Simulation summary

Q: What does HSE06+D3 give for CO₂ (No. 60)?
A: The cell parameter along the c axis is 5.977 Å, the crystal density is 1.563 g cm⁻³ and the average nearest-neighbor distance is 1.162 Å.
In experiments on CO2 (dry ice, Pa-3), the density is 1560 kg/m³.

Task: estimate the r2SCAN result for Au₅Ta (No. 123) (uniaxially strained by +0.75% along [100]).
Answer: cell parameter along the c axis 12.03 Å, crystal density 18.39 g cm⁻³, average nearest-neighbor distance 2.877 Å, minimum first-shell coordination distance d_min of Au 2.853 Å, longest Au–neighbour distance in the first coordination sphere 2.971 Å and mean transverse strain ε_trans -0.289 %

Task: estimate the r2SCAN+D3(BJ) result for C48H20Cl4 (P-1) (at 4 GPa) (remark: doubtful: two programs disagree under rVV10).
Answer: cell parameter along the c axis 14.38 Å
In experiments on C48H20Cl4 (P-1), a = 4.074, b = 14.151, c = 14.771 Å (single crystal, 200 K, single-crystal X-ray diffraction, on the paper's own axes).

Task: estimate the HSE06+D3 result for alpha-HgS ((112̄0) in-plane biaxial strain of -1.5%).
Answer: cell parameter along the c axis 9.475 Å, crystal density 7.769 g cm⁻³, average nearest-neighbor distance 2.368 Å, minimum first-shell coordination distance d_min of Hg 2.368 Å and strain perpendicular to the (112̄0) plane 0.817 %
In experiments on unstrained HgS (cinnabar, P3121), the density is 8.12 g/cm³ (293 K). In experiments on unstrained HgS (α (cinnabar), P3121), c = 9.504 Å (X-ray diffraction).